First-principles data

NbNO (space group I41md), uniaxial strain ∥ [110]: -1%
functional: DFT-PBEsol
theoretical bandgap energy: 1.05 eV
experiment: NbNO (P21/c): optical gap 2.1 eV (at an unstated temperature, on a film)

MnFe (space group P4/nmm), biaxially strained by -1.5% in the (001) plane
functional: DFT-PBEsol
mean atomic volume: 10.7 Å³/atom